Computed values

When Sn3As4 (space group P-43m) (at 2 GPa) is calculated with HSE06, the calculated band gap is 1.1 eV.
When Sc2SeTe2 (space group R3m) is calculated with r2SCAN+rVV10, the mean electron mass is 0.55 electron masses.
We ran r2SCAN+rVV10 on bismuth lanthanum indium oxide (Bi2LaInO6) (space group R3) and found that its median energy of the optical transitions is 6.651 eV.
We ran AM05 on lanthanum aluminum fluoride (LaAlF6) (space group Fm-3m) (+2% uniaxial strain parallel to [110]) and found that its volume is 18 Å³ per atom.
We ran r2SCAN+rVV10 on Ge2SeTe (space group R3m) (R3m order with 55% unlike pairs) and found that its energy of formation is -0.1 eV per atom.
When barium magnesium zinc antimonide (Ba3Mg4Zn2Sb6) (space group P31m) is calculated with r2SCAN, the calculated smallest direct gap is 0.999 eV.
We ran r2SCAN on L21 AlCo2Ta and found that its density of states within about 0.2 eV of the Fermi level is 0.200 states/eV per atom, its mean Fermi velocity is 4.908 10⁵ m/s, its spin polarisation near the Fermi level is 100 % and its largest spin moment on one atom is 1.155 μB. Experiment gives it an ordered moment of 0.75 μB (for Co).
We ran rev-vdW-DF2 on C4H5BrIN3 (space group P-1) (remark: doubtful) and found that its mean electron mass is 5.58 electron masses.